Calculated properties

orthorhombic Hf-Ti-In compound Hf₂Ti₂In (Immm) was studied in optB88-vdW (remark: doubtful: it includes the strain energy of another functional's geometry), where its alloy formation enthalpy from the Immm parent compounds Ti₄In and Hf₄In equals 1.734 meV atom⁻¹. rhombohedral cesium niobate (R3m) was studied in vdW-DF2 (remark: doubtful: the cell is unstable against strain in DFT), where its elastic constant C11 equals 119.2 GPa, its elastic constant C12 equals 33.74 GPa, its elastic constant C13 equals 5.16 GPa, its elastic constant C33 equals 121.8 GPa and its elastic constant C44 equals 5.04 GPa. hexagonal niobium titanium aluminum carbide Nb₂TiAlC₂ (P6₃mc) was studied in HSE06, where its density of states within about 0.4 eV of the Fermi energy equals 0.251 states/eV per atom. Within SCAN+rVV10, Sc2NiAl (Pmm2) is found to have a density of states within about 0.2 eV of the Fermi energy of 0.450 states/eV per atom and a mean Fermi speed of 3.880 10⁵ m/s. Within GGA-PBEsol, Cs2GeCl5Br (I4mm) (-0.8% uniaxial strain along [110]) is found to have a strain energy Es of 0.077 meV atom⁻¹ and a uniaxial tensile stress (negative in compression) of -0.101 GPa. tetragonal As₄BeGe₂Zn (I4̄) (ε_[110] = -1%, uniaxial) was studied in HSE06 (remark: without LO-TO splitting), where its highest Γ-point phonon frequency equals 522 1/cm. In experiments on SnSe2 (P-3m1), the volume is 25.73 Å³/atom (diffraction). Within r²SCAN, orthorhombic tin diselenide (Fdd2) is found to have a volume per atom of 35.9 Å³ per atom. Mo2Cr3Fe (R-3m) (+3% uniaxial strain along [11-20], other dimensions held) was studied in r²SCAN, where its lowest optical phonon frequency at Γ (imaginary shown as negative) equals 104.8 1/cm. Within GGA-PBEsol, hexagonal zirconium gold aluminum nitride Zr₄AuAlN₂ (P6̄m2) is found to have a lowest optical phonon frequency at Γ (imaginary shown as negative) of 61.76 1/cm, a ρab (phonon-limited, 300 K) of 40.86 μΩ-cm, a ρph(300 K) along c of 106.3 μΩ-cm, an electron-phonon coupling constant λ of 0.526 and a conduction-electron mean free path at 300 K of 4.034 nm. cubic titanium platinum tin silicide Ti₄Pt₄SnSi₃ (P4̄3m) was studied in LDA, where its formation energy from the elements equals -0.95 eV atom⁻¹. Within MACE-MPA-0 (machine-learned potential), trigonal molybdenum nickel phosphide MoNi₂P₂ (P3̄m1) (remark: without LO-TO splitting) is found to have a highest Γ-point phonon frequency of 336 1/cm. Within HISS, tetragonal vanadium molybdenum tungsten oxide V₂MoWO₁₀ (P4̄) (remark: not the ground state) is found to have a maximum local spin moment of 0.785 μB.